DFT results

Formula & Space group & System & measured & Method & Remark & Result \\
\hline
CaC2-type barium dioxide & - & -0.8% biaxial strain in the (100) plane & unstrained BaO2 (I4/mmm): a = 3.802, c = 6.779 Å (diffraction); unstrained BaO2 (tetragonal, I4/mmm): density 5.43 g/cm³ & PBEsol & - & unit cell dimension c 6.698 angstrom; density 5.906 g cm⁻³; average nearest-neighbor distance 1.854 angstrom; shortest O–X distance (X in the first shell) 1.476 angstrom; longest center-to-vertex distance in the O coordination polyhedron 1.476 angstrom; ε⊥ (normal to the (100) plane) 0.645 % \\
ordered In0.5Ga1.5O3 & No. 146 & - & - & SevenNet-0 (machine-learned potential) & - & mean atomic volume 10.8 A^3/atom \\
yttrium scandium nitride (YSc2N3) & No. 164 & - & - & PBEsol & - & density of states at the Fermi energy 0.023 states/eV per atom \\
InGa3P3Sb & No. 25 & +1.2% uniaxial strain along [100] & - & PET-OMat-S (machine-learned potential) & - & mean atomic volume 24.3 A^3/atom \\
simple cubic elemental tin & - & - & Sn (I41/amd): volume 27.05 Å³/atom (diffraction) & PBE & - & mean atomic volume 29.4 A^3/atom \\
cesium lithium indium chloride (Cs2LiInCl6) & No. 123 & - & - & PBE & - & average electron effective mass 0.65 m_e \\
yttrium scandium gallium nitride (Y2ScGaN4) & No. 166 & - & - & PBE & - & reciprocal of the direction-averaged inverse hole effective mass 0.556 m_e; modulus of rigidity (Hill average) 71.16 GPa; Hill-averaged Young's modulus 187.6 GPa; elastic stiffness coefficient c11 309.3 GPa; elastic stiffness coefficient c12 124.2 GPa \\
scheelite SrWO4 & I41/a & - & - & PET-OMAD-S (machine-learned potential) & - & lowest optical-branch frequency at the BZ center (negative for an imaginary mode) 64.87 cm⁻¹ \\
willemite-II trisilicon tetranitride & - & - & - & PBEsol & - & ΔE relative to P31c 81.42 meV atom⁻¹ \\
ordered Sc0.5Al0.5N & No. 12 & - & - & PBE & doubtful: it includes the strain energy of another functional's geometry & enthalpy of formation -1.48 eV atom⁻¹ \\
Ni-Al compound NiAl2 & No. 139 & +1% biaxial strain in the (001) plane, other dimensions held & - & PBEsol & - & lowest optical-branch frequency at the BZ center (negative for an imaginary mode) 195.1 cm⁻¹ \\
Pt6GeSi2 & P-6 & +1% uniaxial strain along [0001] & - & r²SCAN & - & DOS within ~0.2 eV of EF 0.199 states/eV per atom; energy difference ΔE with respect to the unstrained lattice 0.427 meV atom⁻¹; uniaxial stress σ (positive in tension) 0.907 GPa \\
tantalum ruthenium oxide (TaRuO4) & No. 14 & - & - & PBEsol & doubtful & enthalpy of formation -2.06 eV atom⁻¹ \\
Ru & Fm-3m & - & Ru (P63/mmc): volume 13.57 Å³/atom (diffraction) & PBEsol & - & mean atomic volume 13.4 A^3/atom \\
SnGe2SiO8 & C2/m & -0.5% uniaxial strain along [001] & - & MACE-MPA-0 (machine-learned potential) & - & energy difference ΔE with respect to the unstrained lattice 0.160 meV atom⁻¹; uniaxial stress σ (positive in tension) -1.032 GPa \\
titanium manganese silicide (TiMnSi2) & No. 4 & - & - & r²SCAN & - & DOS within ~0.2 eV of EF 0.489 states/eV per atom; spin polarization near the Fermi level 9.72 %; largest local magnetic moment (spin contribution) 1.692 μB \\
In3P2Sb & Imm2 & +4.5% shear strain between [010] and [100] & - & PBEsol & - & average nearest-neighbor distance 2.588 angstrom; shortest P–X distance (X in the first shell) 2.551 angstrom; longest center-to-vertex distance in the P coordination polyhedron 2.581 angstrom \\
indium monoantimonide (InSb) & - & +3% biaxial strain in the (001) plane, other dimensions held & - & PET-OMat-S (machine-learned potential) & - & energy difference ΔE with respect to the unstrained lattice 14.41 meV atom⁻¹; average of the two in-plane principal stresses (tension taken as positive) 2.035 GPa \\
aluminium antimonide (AlSb) & - & - & electron mass 0.39 m_e (300 K) & SCAN & - & average electron effective mass 0.30 m_e \\
WMo3S2Se6 & Cm & -3% biaxial strain in the (100) plane & - & GFN1-xTB (tight binding) & doubtful: it relaxed to a cell whose proportions differ from the given one's by over 8% & reciprocal of the direction-averaged inverse hole effective mass 1.095 m_e; energy difference ΔE with respect to the unstrained lattice 19.36 meV atom⁻¹; average of the two in-plane principal stresses (tension taken as positive) -5.678 GPa \\
SnSiC2 & P3m1 & -0.75% biaxial strain in the (0001) plane & - & PBEsol & - & computed energy band gap 1.53 eV \\
Co-Fe compound CoFe & No. 221 & +2% uniaxial strain along [111] & unstrained CoFe (Pm-3m): volume 11.66 Å³/atom (diffraction) & EAM (force field) & - & mean atomic volume 11.5 A^3/atom \\
TaNbCN & No. 156 & -2.4% biaxial strain in the (0001) plane & - & PBEsol & - & DOS within ~0.2 eV of EF 0.343 states/eV per atom; average Fermi velocity 4.788 10⁵ m/s; energy difference ΔE with respect to the unstrained lattice 28.92 meV atom⁻¹; average of the two in-plane principal stresses (tension taken as positive) -18.96 GPa \\
lithium indium gallium selenide (Li4In3GaSe8) & No. 160 & - & - & PBE0@PBE & - & computed Eg^dir 1.609 eV \\
titanium disulphide (TiS2) & No. 164 & +1.5% biaxial strain in the (0001) plane & - & PBE+D3(BJ) & doubtful & DOS within ~0.2 eV of EF 0.153 states/eV per atom \\
ordered W0.25Mo0.75 & No. 12 & -1% biaxial strain in the (010) plane & - & PET-OMat-S (machine-learned potential) & - & energy difference ΔE with respect to the unstrained lattice 4.447 meV atom⁻¹; average of the two in-plane principal stresses (tension taken as positive) -4.569 GPa \\
PbSiGe2 & No. 115 & - & - & PET-OMAD-S (machine-learned potential) & - & incompressibility 54 GPa \\
ordered W0.5Mo0.5S2 & - & 2D slab & - & PBE & - & E_vac − E_VBM 5.81 eV \\
gallium aluminum antimonide (GaAl2Sb3) & No. 119 & +1% uniaxial strain along [001], other dimensions held & - & PBEsol & - & average electron effective mass 0.06 m_e \\
TiSi3O8 & P3m1 & +2.4% uniaxial strain along [1-100], other dimensions held & - & rigid-ion Morse (force field) & - & energy difference ΔE with respect to the unstrained lattice 5.781 meV atom⁻¹; uniaxial stress σ (positive in tension) 4.135 GPa \\
tungstia (WO3) & No. 221 & - & a = 3.772 Å (powder); WO3 (monoclinic, P21/c): density 7.2 g/cm³ & PBE & - & density 6.873 g cm⁻³; average nearest-neighbor distance 1.913 angstrom; a 3.826 angstrom; shortest W nearest-neighbor distance 1.913 angstrom \\
magnesium mercury sulfide (MgHg2S3) & No. 31 & - & - & LDA & - & reciprocal of the direction-averaged inverse hole effective mass 0.396 m_e \\